{"formula": "diopside (CaMgSi2O6)", "xc": "LDA", "remark": "of the electrons alone, at long wavelengths", "real part of the refractive index": 1.75, "optical anisotropy Δn": 0.0413, "lab value": "refractive index 1.67 (diopside, at 589 nm, single listed index), size of the birefringence 0.031 (diopside, at 589 nm)"}
{"formula": "bcc Na", "xc": "rVV10", "V/N [Å³/atom]": 35.2, "lab value": "volume 37.71 Å³/atom (5 K, diffraction)"}
{"formula": "γ-CuI", "sg": "F-43m, cubic", "xc": "r2SCAN+D3", "ΔHf [eV atom⁻¹]": -0.15, "lab value": "formation enthalpy -16.9 kcal/mol (from solid iodine)"}
{"formula": "B2 LuIr", "xc": "PBE", "magnetic moment [Bohr magnetons per atom]": 0.00}
{"formula": "Cs", "sg": "Im-3m", "xc": "RPBE", "a-axis lattice constant [Å]": 6.413, "lab value": "a = 6.141 Å (bcc, 293 K)"}
{"formula": "zincblende CuBr", "xc": "rVV10", "remark": "without LO-TO splitting", "highest phonon wavenumber at q = 0 (without LO–TO splitting) [cm^-1]": 122, "lab value": "highest zone-centre phonon 138 cm⁻¹ (single crystal, 80 K, Raman)"}
{"formula": "CuFeSe2", "sg": "P-42m, tetragonal", "xc": "BEEF-vdW", "local spin moment on Fe [Bohr magnetons]": 2.98}
{"formula": "cubic perovskite KMnF3", "sg": "Pm-3m", "xc": "r2SCAN0", "calculated energy gap [eV]": 6.40}
{"formula": "α-MoO3", "sg": "Pnma, orthorhombic", "xc": "vdW-DF2", "remark": "without LO-TO splitting", "highest phonon wavenumber at q = 0 (without LO–TO splitting) [cm^-1]": 974, "lab value": "highest zone-centre phonon 995 cm⁻¹ (α, orthorhombic, powder, Raman-active modes only, Raman scattering)"}
{"formula": "Ba6Al4(B6O13)(B6O14)(BO3)2", "sg": "P-1", "xc": "MS2", "calculated direct gap Eg^dir [eV]": 4.94}
{"formula": "Hg2SO4", "sg": "P2/c, monoclinic", "xc": "r2SCAN", "V/N [Å³/atom]": 16.9, "lab value": "volume 16.61 Å³/atom (diffraction)"}
{"formula": "rocksalt EuS", "xc": "optB88-vdW", "a-axis lattice constant [Å]": 5.831, "lab value": "a = 5.96 Å (NaCl type)"}
{"formula": "cubic BaSnO3", "xc": "vdW-DF-cx", "bulk modulus K [GPa]": 150, "lab value": "bulk modulus 176 GPa (cubic perovskite, powder, 300 K, high-pressure synchrotron x-ray diffraction)"}
{"formula": "rocksalt TaC", "xc": "PBE", "V/N [Å³/atom]": 11.2, "lab value": "volume 11.04 Å³/atom (diffraction)"}
{"formula": "delta-NaAsSe2", "xc": "rev-vdW-DF2", "V/N [Å³/atom]": 26.1, "lab value": "volume 26.13 Å³/atom (diffraction)"}
{"formula": "AgBiP2Se6", "sg": "R-3, rhombohedral", "xc": "LAK", "ΔHf [eV atom⁻¹]": -0.23}
{"formula": "tetragonal TiRh", "xc": "HSE06+D3", "remark": "in its own antiferromagnetic order", "magnetic moment [Bohr magnetons per atom]": 0.00}
{"formula": "PbFCl-type LaOCl", "xc": "PBE", "V/N [Å³/atom]": 19.9, "lab value": "volume 19.47 Å³/atom (293 K, diffraction)"}
{"formula": "Ba2V2Te2O11", "sg": "P21/m, monoclinic", "xc": "optB88-vdW", "calculated direct gap Eg^dir [eV]": 3.19}
{"formula": "cubic Laves phase SmRh2", "xc": "PBE+D3", "remark": "4f moments left out", "magnetic moment [Bohr magnetons per atom]": 0.00, "lab value": "saturation moment per atom 0.177 μB (cubic Laves)"}
{"formula": "Th7Rh3", "sg": "P63mc", "xc": "optB86b-vdW", "magnetic moment [Bohr magnetons per atom]": 0.00}
{"formula": "tetragonal WSi2", "xc": "rev-vdW-DF2", "elastic tensor component C33 [GPa]": 531, "elastic tensor component C44 [GPa]": 199, "elastic tensor component C66 [GPa]": 202, "lab value": "C33 552.3 GPa, C44 211.6 GPa, C66 217.5 GPa"}
{"formula": "rock-salt LaTe", "sg": "Fm-3m", "xc": "BLYP", "bulk modulus K [GPa]": 47, "lab value": "bulk modulus 60.6 GPa"}
{"formula": "perovskite NdScO3", "xc": "PBE0", "bulk modulus K [GPa]": 174}